Simulation summary

Within MS-PBEl, trigonal MoSi3C4 [P3m1, no. 156] is found to have a mean density of states in a window of roughly ±0.2 eV centred on EF of 0.161 states/eV per atom.

orthorhombic ZnNiCu [Imma, no. 74] was studied in DFT-HSE06, where its mean density of states in a window of roughly ±0.2 eV centred on EF equals 0.300 states/eV per atom.

cubic RuGe [Pm-3m, no. 221] was studied in DFT-r2SCAN (remark: without LO-TO splitting), where its top zone-centre optical mode equals 163 cm⁻¹.

Within DFT-PBEsol, 2H-SiC [P63mc] (-1.6% uniaxial strain along [1-100]) (remark: without LO-TO splitting) is found to have a top zone-centre optical mode of 834 cm⁻¹. In experiments on unstrained SiC (3C (zinc blende), F-43m), the highest zone-centre phonon is 797.5 cm⁻¹ (292 K, FTIR reflectance).

trigonal Hf2Zr2P [P-3m1, no. 164] was studied in DFT-r2SCAN, where its enthalpy of formation equals -0.49 eV atom⁻¹.

Ga3In2S2 [R-3m] was studied in DFT-r2SCAN, where its crystallographic density Dx equals 5.816 g/cc, its average nearest-neighbor distance ⟨dNN⟩ equals 2.750 Å, its unit cell dimension a equals 5.789 Å, its c lattice constant equals 14.84 Å and its average of the 2 shortest interatomic distances from the Ga site equals 2.683 Å.

tetragonal CdCuOS [P4/nmm, no. 129] (+1.5% (100) biaxial strain, out-of-plane dimension fixed) was studied in DFT-HSE06 (remark: without LO-TO splitting), where its top zone-centre optical mode equals 615 cm⁻¹.

Within optB88-vdW, monoclinic ordered Zr0.5Ti0.5Te2 [P2/m, no. 10] (under an applied pressure of 1.5 GPa) is found to have a volume per atom of 28.8 Å³/atom.